DFT results

With r²SCAN, we obtain for Be3CdS2Se2 (R3m) (on the lattice of Be3ZnS2Se2) a static dielectric constant of 8.5.

Calculations on Ba3Bi2 (R-3) with PET-OMat-S (machine-learned potential) yield a volume of 47.7 Å³/atom.

With r²SCAN, we obtain for SrMgAlNbO6 (F-43m) (remark: doubtful: the cell and its end members may not have kept one structure) an energy of mixing from Sr2AlNbO6 and Mg2AlNbO6 in the Fm-3m structure of 11.13 meV/atom.

With r²SCAN, we obtain for ordered In0.5Al0.5P0.5Sb0.5 (Pmm2) a formation energy of -0.35 eV/atom.

Calculations on KMgCuSe2 (P2/c) with PBEsol (remark: doubtful) yield a hole mass (harmonic mean over directions) of 1.157 m_e.

Calculations on Ti3TaIr2 (Cmmm) with PBEsol+DMFT yield a largest lasting moment of a d shell in the paramagnet of 0.087 μB, a largest instantaneous moment of a d shell of 1.586 μB and a mass enhancement of the quasiparticles of 1.083.

Calculations on Ta4Ti2C3 (P3m1) with PBEsol yield a density of states within about 0.2 eV of the Fermi level of 0.755 states/eV per atom.

With r2SCAN+SOC, we obtain for CdZrZn2 (P4/mmm) (on the lattice of MgZrZn2) a density of states within about 0.2 eV of the Fermi level of 0.394 states/eV per atom and a mean Fermi velocity of 6.585 10⁵ m/s.

Calculations on Zr2PbGeS6Se2 (Cm) with vdW-DF3-opt1 yield a hole mass (harmonic mean over directions) of 0.414 m_e.

With r²SCAN, we obtain for Ti2TaMoNb2C6 (C2) ((001)-plane biaxial strain: -1.5%) a lattice constant a of 5.314 Å, a lattice constant b of 9.213 Å, a lattice constant c of 5.433 Å, a density of 8.327 g/cm³, a mean distance to the nearest neighbour of 2.169 Å and a shortest distance from Ti to its first shell of neighbours of 2.156 Å.

With PET-MAD-S 1.6 (machine-learned potential), we obtain for MgZn3S3Te (Amm2) an elastic Debye temperature of 303.5 K.

With HSE06, we obtain for NbMoCu6 (P4/mmm) a bulk modulus of 173 GPa.

Calculations on ordered Cd0.25Zn0.75Se0.5Te0.5 (R3m) with r²SCAN yield a mean electron effective mass of 0.11 m_e.

When unstrained Se (P3121) is measured, the volume is 27.26 Å³/atom (diffraction). With rev-vdW-DF2, we obtain for gray Se ((0001)-plane biaxial strain: -3%) a volume of 24.3 Å³/atom.

Calculations on Sr2CdO3 (Immm) (in the Ca2CdO3 lattice) with r²SCAN yield a mean distance to the nearest neighbour of 2.182 Å and a mean distance from the Sr site to its first shell of neighbours of 2.334 Å.

Calculations on LaBi2O4I (P4/mmm) with HSE06 (remark: doubtful: it includes the strain energy of another functional's geometry) yield a formation energy of -1.97 eV/atom.

Calculations on ordered Mg0.5Hg0.5S (P3m1) with LDA yield a volume of 23.3 Å³/atom.

Calculations on Sr2NH (P-3m1) with evGW0@PBEsol yield a calculated smallest direct gap of 2.716 eV.

Calculations on TiVO3 (R3c) with vdW-DF-cx (remark: not the ground state; doubtful: it includes the strain energy of another functional's geometry) yield an energy of mixing from V2O3 and Ti2O3 in the R-3c structure of 2.436 meV/atom.

With PBEsol, we obtain for SrAgO2 (P4/mmm) (+0.8% uniaxial strain along [001]) a calculated band gap of 0.00 eV.

With GFN1-xTB (tight binding), we obtain for GaAlP2 (R3m) a volume of 23.0 Å³/atom.

With HSE06, we obtain for IrGaAl2 (Cmcm) a calculated band gap of 0.00 eV.

When AgAlSe2 (I-42d) is measured, the band gap is 2.55 eV. Calculations on AgAlSe2 (P3m1) with DSH yield a calculated smallest direct gap of 2.206 eV.

With SOGGA, we obtain for HfTaN (Pmn21) a formation energy of -1.27 eV/atom.

With PBEsol, we obtain for ordered In0.25Ga0.25Al0.5N (P3m1) a volume of 11.9 Å³/atom.

Calculations on NiCu3Ag2 (P-3m1) (+2% uniaxial strain along [0001], other dimensions held) with OFR2 yield a calculated band gap of 0.00 eV.

Calculations on MoVFeAl (P4mm) (in the MoMnFeAl lattice) with mBEEF yield a density of states within about 0.2 eV of the Fermi level of 0.568 states/eV per atom, a mean Fermi velocity of 3.054 10⁵ m/s, a spin polarisation near the Fermi level of 17.68 % and a largest spin moment on one atom of 1.519 μB.

With r²SCAN, we obtain for Fr3CsPt2H4 (Amm2) ((100)-plane biaxial strain: -1.5%) an energy relative to the unstrained cell of 1.607 meV/atom and a mean in-plane stress, positive in tension of -0.640 GPa.

With PBEsol, we obtain for Mg2PdNi (P4/mmm) (remark: doubtful) a mean Fermi velocity of 5.824 10⁵ m/s.

With r²SCAN, we obtain for Li2AcAlSe3S (Cm) a lowest optical phonon at the zone centre (negative if imaginary) of 76.07 cm⁻¹, a mean electronic relative permittivity of 5.423 and a long-wavelength refractive index (mean over directions) of 2.329.

With LDA, we obtain for TiNi5Sb (P4/mmm) (on the lattice of TiPd5Sb) a density of states within about 0.2 eV of the Fermi level of 0.604 states/eV per atom.

Calculations on TiNb2N (P4/nmm) with HSE06 yield a bulk modulus of 204 GPa.